How well do first-principles methods describe Ca4GdO(BO3)3 (Cm)?

Static dielectric constant. Calculations give 12 with DFT (PBE), 10.9 with DFT-LDA, 11.3 with PBE+D3, 10.2 with HSEsol, 9.94 with HSE06+D3, 11.3 with revPBE+D3, 10.6 with HSE06 hybrid DFT, 10.6 with B3LYP, 13.1 with RPBE, 10.5 with PBE0, 10 with r2SCAN+rVV10, with HSE06's ε∞, 10.3 with r2SCAN, with HSE06's ε∞, 10.1 with r2SCAN+D3, with HSE06's ε∞ and 12.8 with revPBE. In the lab it is 13.3 (along b, capacitance at 100 kHz), 14 (along b, free permittivity ε22), 10.5 (along a, free permittivity ε11) and 10.4 (along c, free permittivity ε33).

Density. Calculations give 3.74 g/cm³ with HSE06 hybrid DFT, 3.76 g/cm³ with r2SCAN meta-GGA and 3.67 g/cm³ with DFT (PBE). Measurements give 3.736 g/cm³ (single crystal, calculated from X-ray cell).

Volume. Calculations give 12.57 Å³/atom with HSE06 hybrid DFT, 12.22 Å³/atom with HSE06+D3, 12.83 Å³/atom with DFT (PBE), 12.56 Å³/atom with revPBE+D3, 12.42 Å³/atom with vdW-DF-cx, 12.5 Å³/atom with r2SCAN meta-GGA, 13.16 Å³/atom with BLYP, 12.34 Å³/atom with DFT (PBEsol), 13.31 Å³/atom with RPBE, 12.23 Å³/atom with HSEsol, 11.89 Å³/atom with DFT-LDA, 13.19 Å³/atom with revPBE, 12.72 Å³/atom with rVV10 and 12.56 Å³/atom with PBE0. Experiment gives 12.49 Å³/atom (diffraction).